Calculated properties

According to r2SCAN, PtNb4 (space group C2/m, No. 12) has a states at Fermi level with spin-orbit coupling of 0.76 per eV per atom and a cohesive energy with spin-orbit coupling of 6.37 eV/atom.

At the r2SCAN level, scandium dihydrogen phosphate (space group R3c, No. 161) shows a hole mass (in the ab plane) of 7.5 m_e and a hole mass (along c) of 11 m_e.

At the r2SCAN+U level, ScFeMgO4 (space group Imma, No. 74) shows a mean Bader basin volume (Mg) of 4.5 Å³, a mean Bader basin volume (Fe) of 9.7 Å³, a mean Bader basin volume (Sc) of 8.1 Å³ and a mean Bader basin volume (O) of 13.9 Å³.

According to HSE06, PaIn2Br6 (space group P21/c, No. 14) has a theoretical band gap of 3.18 eV.

At the r2SCAN level, IrMnCrGe (space group F-43m, No. 216) shows a states at the Fermi level per eV per atom of its element (Cr 3d) of 1.18, a states at the Fermi level per eV per atom of its element (Mn 3d) of 0.15, a states at the Fermi level per eV per atom of its element (Ir 5d) of 0.47, a states at the Fermi level per eV per atom of its element (Ge 4s) of 0.025 and a states at the Fermi level per eV per atom of its element (Ge 4p) of 0.14.

At the r2SCAN level, PtMgSi (space group Pnma, No. 62) shows an electrons per atom (filled shells, Pt 5d) of 9.1, a band centre from the Fermi level (filled shells, Pt 5d) of -4.53 eV, an electrons per atom (filled shells, Si 3p) of 3.2 and a band centre from the Fermi level (filled shells, Si 3p) of -4.34 eV.

At the r2SCAN+U level, Mn4La3CaO10 (space group Pc, No. 7) shows a mean Bader basin volume (Ca) of 12.3 Å³, a mean Bader basin volume (La) of 18.6 Å³, a mean Bader basin volume (Mn) of 10.5 Å³ and a mean Bader basin volume (O) of 14.1 Å³.

According to r2SCAN, TiHfMg2N4 (space group P2/m, No. 10) has a gap slope with pressure of -5.2 meV/GPa, a theoretical gap slope with log volume of 1.06 eV, a theoretical least direct gap slope with log volume of 1.06 eV and a hydrostatic bulk modulus of 204 GPa.

At the r2SCAN level, TiSnB2O6 (space group R-3, No. 148) shows a r2SCAN gap without the coupling of 2.18 eV.

According to r2SCAN, AlZnY (space group P-6m2, No. 187) has an interband ε2 (0.5 eV) of 20, an interband ε2 (0.75 eV) of 22, an interband ε2 (1 eV) of 17, an interband ε2 (1.25 eV) of 26, an interband ε2 (1.5 eV) of 23 and an interband ε2 (2 eV) of 12.

According to r2SCAN, CuRhHfSc (space group F-43m, No. 216) has a shear modulus of 47.8 GPa, a Young's modulus of 129 GPa, a Poisson ratio of 0.35, a density of 9.57 g/cm³, a hydrostatic bulk modulus of 143 GPa and a universal anisotropy index of 0.17.

According to r2SCAN, Ca3AuZn3 (space group C2/m) has a reflectance (450 nm) of 60 %, a reflectance (550 nm) of 64 %, a reflectance (633 nm) of 70 % and a reflectance (650 nm) of 72 %.

According to r2SCAN, NiHfP (space group P-6m2, No. 187) (remark: metallic, and in good metals electrons carry most of the heat) has an electronic thermal conductivity by Wiedemann Franz at 300 K of 16 W/(m K), a bulk over shear modulus of 1.89, a longitudinal sound speed of 5.66 km/s, a transverse sound speed of 3.15 km/s, a mean sound speed of 3.51 km/s, a Debye temperature of 430 K and a minimum lattice thermal conductivity of 1.1 W/(m K).

According to r2SCAN, Al20V2Y (space group Fd-3m, No. 227) (remark: metallic, and in good metals electrons carry most of the heat) has a bulk over shear modulus of 1.60, a longitudinal sound speed of 7.56 km/s, a transverse sound speed of 4.41 km/s, a mean sound speed of 4.90 km/s, a Debye temperature of 576 K and a minimum lattice thermal conductivity of 1.4 W/(m K). When it is measured, the Debye temperature is 420 K (cubic CeCr2Al20 type, ceramic, calorimetric, heat capacity).

At the r2SCAN+rVV10 level, Sn2CuAgSe4 (space group Fmm2, No. 42) shows a states at Fermi level with spin-orbit coupling of 0.19 per eV per atom.

At the r2SCAN+rVV10 level, C3H5AgOS2 (space group P21/c, No. 14) shows a mean Bader charge (Ag) of 0.45 e, a mean Bader charge (H) of 0.04 e, a mean Bader charge (C) of 0.19 e, a mean Bader charge (O) of -1.13 e and a mean Bader charge (S) of -0.04 e.